compound; space group; case; method; remark; result; measured
Sn4S7Se; R3m; -; PET-MAD-S 1.6 (machine-learned potential); -; stiffness matrix element C44 25.17 GPa; -
tetragonal InGaAl2N4; P-4m2; -; MACE-MPA-0+D3(BJ) (machine-learned potential); -; "stiffness matrix element C44 129.1 GPa; Voigt-Reuss-Hill Poisson ratio ν_VRH 0.283; Vickers hardness (empirical model) 13.73 GPa; longitudinal wave speed cL in a polycrystal 7.604 km s⁻¹; transverse elastic wave velocity in the polycrystal 4.186 km s⁻¹; θD^el 610.5 K"; -
WZ InAs; -; -; DFT (PBE); doubtful; "stiffness matrix element C44 20.27 GPa; Voigt-Reuss-Hill Poisson ratio ν_VRH 0.293; Vickers hardness (empirical model) 3.561 GPa; longitudinal wave speed cL in a polycrystal 3.881 km s⁻¹; transverse elastic wave velocity in the polycrystal 2.100 km s⁻¹; θD^el 225.9 K"; InAs (F-43m): Poisson's ratio 0.3, Knoop hardness 381 kgf/mm², or 3.74 GPa (300 K), longitudinal speed of sound 4.2 km/s, transverse speed of sound 2.35 km/s, Debye temperature 262 K
rhombohedral In3GaSb4; R3m; -; PET-OMAD-S (machine-learned potential); -; "stiffness matrix element C44 18.57 GPa; Voigt-Reuss-Hill Poisson ratio ν_VRH 0.286; Vickers hardness (empirical model) 3.174 GPa; longitudinal wave speed cL in a polycrystal 3.523 km s⁻¹; transverse elastic wave velocity in the polycrystal 1.928 km s⁻¹; θD^el 199.4 K"; -
cubic Al4Sb3As; P-43m; -; DFT (PBEsol); -; stiffness matrix element C44 39.31 GPa; -
trigonal HgCd3S3Se; P3m1; -; MACE-MPA-0 (machine-learned potential); -; "stiffness matrix element C44 12.24 GPa; Voigt-Reuss-Hill Poisson ratio ν_VRH 0.361; longitudinal wave speed cL in a polycrystal 3.497 km s⁻¹; transverse elastic wave velocity in the polycrystal 1.633 km s⁻¹; θD^el 181.4 K"; -
tetragonal CdSnSb2; I-42d; -; DFT (PBEsol); -; "stiffness matrix element C44 24.11 GPa; Voigt-Reuss-Hill Poisson ratio ν_VRH 0.314; longitudinal wave speed cL in a polycrystal 3.422 km s⁻¹; transverse elastic wave velocity in the polycrystal 1.781 km s⁻¹; θD^el 182.6 K"; -
tetragonal BaSnO2S; P4/mmm; -; MACE-MPA-0 (machine-learned potential); -; "stiffness matrix element C44 34.31 GPa; Voigt-Reuss-Hill Poisson ratio ν_VRH 0.227; longitudinal wave speed cL in a polycrystal 4.862 km s⁻¹; transverse elastic wave velocity in the polycrystal 2.888 km s⁻¹; θD^el 359.7 K"; -
cubic AuAgMg2; Fm-3m; -; DFT (PBEsol); -; "stiffness matrix element C44 59.29 GPa; Voigt-Reuss-Hill Poisson ratio ν_VRH 0.328"; -
tetragonal BaMgSi; P4/nmm; -; PET-OMAD-S (machine-learned potential); -; "stiffness matrix element C44 17.28 GPa; Voigt-Reuss-Hill Poisson ratio ν_VRH 0.214; longitudinal wave speed cL in a polycrystal 4.076 km s⁻¹; transverse elastic wave velocity in the polycrystal 2.459 km s⁻¹; θD^el 268.7 K"; -
B2 NiAl; Pm-3m; -; DFT-LDA; -; "stiffness matrix element C44 133.3 GPa; Voigt-Reuss-Hill Poisson ratio ν_VRH 0.305; longitudinal wave speed cL in a polycrystal 6.904 km s⁻¹; transverse elastic wave velocity in the polycrystal 3.656 km s⁻¹; θD^el 540.4 K"; C44 116.8 GPa (single crystal), Poisson's ratio 0.318 (ultrasonic pulse-echo)
Te-I; -; -; revPBE+D3(BJ); doubtful; "stiffness matrix element C44 58.16 GPa; Voigt-Reuss-Hill Poisson ratio ν_VRH 0.231; longitudinal wave speed cL in a polycrystal 3.470 km s⁻¹; transverse elastic wave velocity in the polycrystal 2.053 km s⁻¹; θD^el 215.8 K"; C44 30.94 GPa (single crystal), Poisson's ratio 0.33 (hexagonal), longitudinal speed of sound 2610 m/s, transverse speed of sound 1.41 km/s (polycrystal, 98% dense, ultrasonic pulse-echo), Debye temperature 153 K (low temperature limit)
Hg3SeTe2; P3m1; -; DFT (PBE); doubtful; "stiffness matrix element C44 11.38 GPa; Voigt-Reuss-Hill Poisson ratio ν_VRH 0.350; longitudinal wave speed cL in a polycrystal 2.650 km s⁻¹; transverse elastic wave velocity in the polycrystal 1.272 km s⁻¹; θD^el 130.3 K"; -
trigonal ScGaN2; P3m1; -; SevenNet-l3i5 (machine-learned potential); -; "stiffness matrix element C44 42.60 GPa; Voigt-Reuss-Hill Poisson ratio ν_VRH 0.350; longitudinal wave speed cL in a polycrystal 6.958 km s⁻¹; transverse elastic wave velocity in the polycrystal 3.345 km s⁻¹; θD^el 473.6 K"; -
W; Im-3m; -; DFT (PBEsol); -; "stiffness matrix element C44 152.1 GPa; Voigt-Reuss-Hill Poisson ratio ν_VRH 0.289; longitudinal wave speed cL in a polycrystal 5.244 km s⁻¹; transverse elastic wave velocity in the polycrystal 2.854 km s⁻¹; θD^el 378.5 K"; C44 161 GPa (single crystal, 293 K), Poisson's ratio 0.28 (polycrystal, 295 K), longitudinal speed of sound 5183 m/s, transverse speed of sound 2890 m/s (298 K, annealed), Debye temperature 315 K (average value)
Zn2HfSiO6; R3; -; MACE-MPA-0 (machine-learned potential); -; "stiffness matrix element C44 10.18 GPa; Voigt-Reuss-Hill Poisson ratio ν_VRH 0.396"; -
YScGaN3; P3m1; -; PET-MAD-S 1.6 (machine-learned potential); -; "stiffness matrix element C44 84.30 GPa; Voigt-Reuss-Hill Poisson ratio ν_VRH 0.307; longitudinal wave speed cL in a polycrystal 7.169 km s⁻¹; transverse elastic wave velocity in the polycrystal 3.781 km s⁻¹; θD^el 554.2 K"; -
trigonal Ta4CN3; P-3m1; -; MACE-MPA-0 (machine-learned potential); -; stiffness matrix element C44 109.5 GPa; -
trigonal TiMoN2; P3m1; -; PET-MAD-S 1.6 (machine-learned potential); -; "stiffness matrix element C44 2.84 GPa; Voigt-Reuss-Hill Poisson ratio ν_VRH 0.432"; -
trigonal PbSn2SSe2; P3m1; -; PET-OMAD-S (machine-learned potential); -; "stiffness matrix element C44 43.66 GPa; Voigt-Reuss-Hill Poisson ratio ν_VRH 0.308; longitudinal wave speed cL in a polycrystal 3.539 km s⁻¹; transverse elastic wave velocity in the polycrystal 1.862 km s⁻¹; θD^el 208.9 K"; -
tetragonal MnCoNi6; P4/mmm; -; PET-OMat-S (machine-learned potential); -; "stiffness matrix element C44 129.7 GPa; Voigt-Reuss-Hill Poisson ratio ν_VRH 0.285; longitudinal wave speed cL in a polycrystal 5.884 km s⁻¹; transverse elastic wave velocity in the polycrystal 3.229 km s⁻¹; θD^el 480.8 K"; -
cubic Ru; Fm-3m; -; DFT (PBEsol); -; "stiffness matrix element C44 265.9 GPa; Voigt-Reuss-Hill Poisson ratio ν_VRH 0.256; longitudinal wave speed cL in a polycrystal 6.973 km s⁻¹; transverse elastic wave velocity in the polycrystal 3.992 km s⁻¹; θD^el 556.2 K"; "Ru (P63/mmc): transverse speed of sound 3668 m/s (polycrystal, 293 K); Ru (hcp, P63/mmc): Poisson's ratio 0.25, longitudinal speed of sound 6530 m/s (293 K); Ru (hexagonal, P63/mmc): Debye temperature 600 K"
hexagonal PdNi; P-6m2; -; EAM (force field); -; "stiffness matrix element C44 34.74 GPa; Voigt-Reuss-Hill Poisson ratio ν_VRH 0.363; longitudinal wave speed cL in a polycrystal 4.541 km s⁻¹; transverse elastic wave velocity in the polycrystal 2.103 km s⁻¹; θD^el 298.0 K"; -
tetragonal Tl2Te5; I4/m; -; rev-vdW-DF2; -; "stiffness matrix element C44 10.05 GPa; Voigt-Reuss-Hill Poisson ratio ν_VRH 0.235"; -
Ca2ZrTiO6; P4/mmm; -; rigid-ion Morse (force field); -; "stiffness matrix element C44 81.18 GPa; Voigt-Reuss-Hill Poisson ratio ν_VRH 0.270; longitudinal wave speed cL in a polycrystal 8.691 km s⁻¹; transverse elastic wave velocity in the polycrystal 4.880 km s⁻¹; θD^el 692.6 K"; -
tetragonal HfSnSi2O8; I-4; -; SevenNet-0 (machine-learned potential); -; stiffness matrix element C44 68.19 GPa; -
CdCl2-type MnCl2; R-3m; constrained to the CdCl2 lattice; rev-vdW-DF2; -; "stiffness matrix element C44 4.20 GPa; maximum local spin moment 4.467 μ_B; Voigt-Reuss-Hill Poisson ratio ν_VRH 0.224"; -
face-centered cubic Pt; -; -; DFT (PBEsol); -; stiffness matrix element C44 79.62 GPa; C44 73.4 GPa (single crystal, 300 K, inelastic X-ray scattering)
trigonal MgZn2O3; P3m1; -; MACE-MPA-0 (machine-learned potential); -; "stiffness matrix element C44 38.71 GPa; Voigt-Reuss-Hill Poisson ratio ν_VRH 0.351; longitudinal wave speed cL in a polycrystal 6.353 km s⁻¹; transverse elastic wave velocity in the polycrystal 3.045 km s⁻¹; θD^el 441.4 K"; -
trigonal HgMg3S3Se; P3m1; -; MACE-MPA-0 (machine-learned potential); -; "stiffness matrix element C44 15.03 GPa; Voigt-Reuss-Hill Poisson ratio ν_VRH 0.352; longitudinal wave speed cL in a polycrystal 4.467 km s⁻¹; transverse elastic wave velocity in the polycrystal 2.133 km s⁻¹; θD^el 243.5 K"; -
rhombohedral Zn2TiGeO6; R3; -; rigid-ion Morse (force field); -; stiffness matrix element C44 51.22 GPa; -
LaIn2Sn; P4/mmm; -; PET-MAD-S 1.6 (machine-learned potential); -; "stiffness matrix element C44 27.62 GPa; Voigt-Reuss-Hill Poisson ratio ν_VRH 0.249; longitudinal wave speed cL in a polycrystal 3.171 km s⁻¹; transverse elastic wave velocity in the polycrystal 1.833 km s⁻¹; θD^el 202.8 K"; -